Simulation summary

| compound | symmetry | case | theory | remark | volume per atom [Å3/atom] | experiment |
|---|---|---|---|---|---|---|
| Ba4Zn2PNAs2 | Pm | - | r²SCAN | - | 28.9 | - |
| K2O | R-3m | - | SevenNet-0 (machine-learned potential) | - | 29.1 | K2O (Fm-3m): volume 22.22 Å³/atom (diffraction) |
| B2PAs | P3m1 | - | PET-OMat-S (machine-learned potential) | - | 12.9 | - |
| ordered In0.5Ga0.5Se | P4/mmm | - | PBEsol | - | 22.5 | - |
| VMn3 | Pm-3m | - | MS-B86bl | - | 11.2 | - |
| ordered AlP0.4As0.2Sb0.4 | R3m | R3m-type order, 21% pairs of dissimilar atoms | r²SCAN | - | 24.4 | - |
| Ti4RuPd | P4/mmm | - | optPBE-vdW | - | 15.8 | - |
| KNbS3 | Amm2 | -1.2% uniaxial strain along [001] | r²SCAN | doubtful: it relaxed to a cell whose proportions differ from the given one's by over 8% | 24.7 | - |
| Pt2PdFe9 | P4/mmm | -1% uniaxial strain parallel to [001] | PET-OMat-S (machine-learned potential) | - | 13.0 | - |
| Sr2NiF6 | P-3m1 | - | PET-OMat-S (machine-learned potential) | - | 13.2 | - |
| Ir2CdGa | Fm-3m | - | PET-MAD-S 1.6 (machine-learned potential) | - | 15.2 | - |
| Cu3InSn3Bi | Pmm2 | at 1.5 GPa | PBEsol | - | 21.4 | - |